Within r²SCAN, trigonal Nb4W5 [P-3m1, #164] is found to have a mass per unit volume of 14.25 g/cm³, a mean nearest-neighbour distance of 2.745 Å, a cell parameter a of 4.554 Å, a lattice constant c of 8.372 Å and an avg. NN distance at the Nb site (14 neighbors) of 2.976 Å.
monoclinic Ba4SiGeTe8 [Pm, #6] was studied in HSE, where its mass per unit volume equals 5.157 g/cm³, its mean nearest-neighbour distance equals 2.812 Å, its cell parameter a equals 7.688 Å, its unit-cell parameter b equals 7.677 Å, its lattice constant c equals 9.603 Å and its conventional-cell β equals 108.3 deg.
Within GGA-PBEsol, tetragonal Hf2RhNi [P4/mmm, #123] is found to have a mass per unit volume of 13.28 g/cm³, a mean nearest-neighbour distance of 2.749 Å, a cell parameter a of 3.192 Å, a lattice constant c of 6.364 Å and an avg. NN distance at the Hf site (8 neighbors) of 2.762 Å.
Within r²SCAN, rhombohedral Na3TaSSe3 [R3m, #160] is found to have a mass per unit volume of 2.445 g/cm³, a mean nearest-neighbour distance of 2.527 Å, a cell parameter a of 9.856 Å, a lattice constant c of 12.57 Å and an average distance from Na to its 4 nearest neighbors of 2.906 Å.
rhombohedral Cu5S2SeTe2 [R3m, #160] was studied in r²SCAN, where its mass per unit volume equals 5.783 g/cm³, its mean nearest-neighbour distance equals 2.338 Å, its cell parameter a equals 3.793 Å and its avg. NN distance at the Cu site (4 neighbors) equals 2.388 Å.
orthorhombic Mo4GeSi7 [Pmm2, #25] was studied in r²SCAN, where its mass per unit volume equals 6.661 g/cm³, its mean nearest-neighbour distance equals 2.585 Å, its cell parameter a equals 3.217 Å, its unit-cell parameter b equals 6.437 Å, its lattice constant c equals 7.862 Å and its avg. NN distance at the Mo site (10 neighbors) equals 2.621 Å.
Within HSE, tetragonal CsAgTe [P4/nmm, #129] is found to have a mass per unit volume of 5.619 g/cm³, a mean nearest-neighbour distance of 3.240 Å, a cell parameter a of 5.046 Å, a lattice constant c of 8.552 Å and an avg. NN distance at the Cs site (9 neighbors) of 3.838 Å.
triclinic InPOS3 [P1, #1] was studied in r²SCAN, where its mass per unit volume equals 3.086 g/cm³, its mean nearest-neighbour distance equals 1.887 Å, its cell parameter a equals 5.406 Å, its unit-cell parameter b equals 5.814 Å, its lattice constant c equals 5.861 Å and its mean first-shell distance at the In site equals 2.125 Å.
Within r²SCAN, tetragonal Ni4Zn3Al [I4/mmm, #139] is found to have a mass per unit volume of 8.187 g/cm³, a mean nearest-neighbour distance of 2.484 Å, a cell parameter a of 3.788 Å, a lattice constant c of 12.95 Å and an avg. NN distance at the Ni site (12 neighbors) of 2.554 Å.
Within r²SCAN, monoclinic Zn2GeSiN4 [Pm, #6] is found to have a mass per unit volume of 5.404 g/cm³, a mean nearest-neighbour distance of 1.803 Å, a cell parameter a of 5.056 Å, a unit-cell parameter b of 3.092 Å, a lattice constant c of 5.652 Å and a conventional-cell β of 90.53 deg.
Within HSE, tetragonal BaHfN2 [I-42d, #122] is found to have a mass per unit volume of 7.463 g/cm³, a mean nearest-neighbour distance of 2.230 Å, a cell parameter a of 5.939 Å, a lattice constant c of 8.677 Å and an avg. NN distance at the Hf site (4 neighbors) of 2.055 Å.
rhombohedral Pd3SnSe5 [R3, #146] was studied in GGA-PBEsol, where its mass per unit volume equals 7.812 g/cm³, its mean nearest-neighbour distance equals 2.519 Å, its cell parameter a equals 6.564 Å and its avg. NN distance at the Sn site (3 neighbors) equals 2.679 Å.
Ni2PdSn [Cmcm] was studied in r²SCAN, where its mass per unit volume equals 10.34 g/cm³, its mean nearest-neighbour distance equals 2.623 Å, its cell parameter a equals 5.470 Å, its unit-cell parameter b equals 9.281 Å, its lattice constant c equals 4.333 Å and its avg. NN distance at the Pd site (14 neighbors) equals 2.841 Å.
tetragonal MgSc3Co2 [P4/mmm, #123] was studied in GGA-PBEsol, where its mass per unit volume equals 4.394 g/cm³, its mean nearest-neighbour distance equals 2.722 Å, its cell parameter a equals 3.108 Å, its lattice constant c equals 10.84 Å and its avg. NN distance at the Co site (8 neighbors) equals 2.670 Å.
monoclinic Pt6CdAg3 [Pm, #6] was studied in GGA-PBEsol, where its mass per unit volume equals 17.05 g/cm³, its mean nearest-neighbour distance equals 2.777 Å, its cell parameter a equals 4.805 Å, its unit-cell parameter b equals 2.791 Å, its lattice constant c equals 11.78 Å and its conventional-cell β equals 97.66 deg.
AgRhPdZn [F-43m] was studied in r²SCAN, where its mass per unit volume equals 10.73 g/cm³, its mean nearest-neighbour distance equals 2.679 Å, its cell parameter a equals 6.187 Å and its avg. NN distance at the Ag site (8 neighbors) equals 2.679 Å.
rhombohedral Na2ScInI6 [R3, #146] was studied in r²SCAN, where its mass per unit volume equals 4.055 g/cm³, its mean nearest-neighbour distance equals 3.010 Å, its cell parameter a equals 7.921 Å, its lattice constant c equals 21.87 Å and its mean first-shell distance at the I site equals 3.124 Å.
tetragonal Ti4IrZn3 [P4/mmm, #123] was studied in r²SCAN, where its mass per unit volume equals 7.968 g/cm³, its mean nearest-neighbour distance equals 2.693 Å, its cell parameter a equals 4.406 Å, its lattice constant c equals 6.225 Å and its avg. NN distance at the Ti site (14 neighbors) equals 2.876 Å.
Within r²SCAN, trigonal Al3AsSb2 [P-3m1, #164] is found to have a mass per unit volume of 5.101 g/cm³, a mean nearest-neighbour distance of 2.741 Å, a cell parameter a of 3.867 Å, a lattice constant c of 10.04 Å and an avg. NN distance at the Al site (6 neighbors) of 2.794 Å.
Within GGA-PBEsol, cubic Dy4Ni4BiSb3 [P-43m, #215] is found to have a mass per unit volume of 9.699 g/cm³, a mean nearest-neighbour distance of 2.710 Å, a cell parameter a of 6.298 Å and an avg. NN distance at the Ni site (8 neighbors) of 2.727 Å.
Within r²SCAN, orthorhombic Ba4Zn4SiGePb2 [Imm2, #44] is found to have a mass per unit volume of 6.073 g/cm³, a mean nearest-neighbour distance of 2.936 Å, a cell parameter a of 4.585 Å, a unit-cell parameter b of 19.87 Å, a lattice constant c of 7.957 Å and an average distance from Si to its 3 nearest neighbors of 2.619 Å.
tetragonal CdHgS2 [I-42d, #122] was studied in r²SCAN, where its mass per unit volume equals 6.091 g/cm³, its mean nearest-neighbour distance equals 2.550 Å, its cell parameter a equals 5.897 Å, its lattice constant c equals 11.82 Å and its avg. NN distance at the S site (4 neighbors) equals 2.556 Å.
As measured, RbBiO2 (C2/c) has a = 8.062, b = 8.389, c = 5.981 Å (single crystal, single-crystal diffraction, on the paper's own axes). Within r²SCAN, monoclinic RbBiO2 [C2/c, #15] is found to have a mass per unit volume of 6.339 g/cm³, a mean nearest-neighbour distance of 2.272 Å, a cell parameter a of 8.091 Å, a unit-cell parameter b of 8.509 Å, a lattice constant c of 5.981 Å and a conventional-cell β of 123.8 deg.
Within r²SCAN, SrLi2PtPb [I4mm] is found to have a mass per unit volume of 7.245 g/cm³, a mean nearest-neighbour distance of 2.832 Å, a cell parameter a of 4.148 Å and an avg. NN distance at the Li site (8 neighbors) of 2.878 Å.
Within r²SCAN, Co3AlNi2 [P3m1] is found to have a mass per unit volume of 7.981 g/cm³, a mean nearest-neighbour distance of 2.443 Å, a cell parameter a of 2.550 Å, a lattice constant c of 11.87 Å and an avg. NN distance at the Co site (12 neighbors) of 2.504 Å.
Within r²SCAN, tetragonal CaZn3Te4 [P-4m2, #115] is found to have a mass per unit volume of 4.849 g/cm³, a mean nearest-neighbour distance of 2.711 Å, a cell parameter a of 4.421 Å, a lattice constant c of 13.09 Å and an avg. NN distance at the Ca site (4 neighbors) of 3.025 Å.
Within r²SCAN, TiHf2O6 [P-31m] is found to have a mass per unit volume of 8.019 g/cm³, a mean nearest-neighbour distance of 2.024 Å, a cell parameter a of 5.243 Å, a lattice constant c of 4.356 Å and an avg. NN distance at the Hf site (6 neighbors) of 2.085 Å.
Within r²SCAN, tetragonal Na2LiNbS4 [P-42m, #111] is found to have a mass per unit volume of 1.578 g/cm³, a mean nearest-neighbour distance of 2.449 Å, a cell parameter a of 6.878 Å, a lattice constant c of 6.097 Å and an avg. NN distance at the Nb site (4 neighbors) of 2.280 Å.
Within GGA-PBEsol, NaErO2 [I41/amd] is found to have a mass per unit volume of 7.025 g/cm³, a mean nearest-neighbour distance of 2.256 Å, a cell parameter a of 4.559 Å, a lattice constant c of 10.11 Å and an avg. NN distance at the Er site (6 neighbors) of 2.279 Å.
Within r²SCAN, Rb2CdGeS4 [I-4] is found to have a mass per unit volume of 3.507 g/cm³, a mean nearest-neighbour distance of 2.552 Å, a cell parameter a of 7.355 Å and a mean first-shell distance at the Rb site of 3.460 Å.
orthorhombic VPd2Zn [Fmmm, #69] was studied in GGA-PBEsol, where its mass per unit volume equals 9.845 g/cm³, its mean nearest-neighbour distance equals 2.676 Å, its cell parameter a equals 5.484 Å, its unit-cell parameter b equals 5.493 Å, its lattice constant c equals 7.373 Å and its avg. NN distance at the Zn site (12 neighbors) equals 2.699 Å.
Within r²SCAN, orthorhombic In4PBiSb2 [Amm2, #38] is found to have a mass per unit volume of 5.847 g/cm³, a mean nearest-neighbour distance of 2.716 Å, a cell parameter a of 4.549 Å, a unit-cell parameter b of 9.138 Å, a lattice constant c of 12.88 Å and an avg. NN distance at the Bi site (4 neighbors) of 2.862 Å.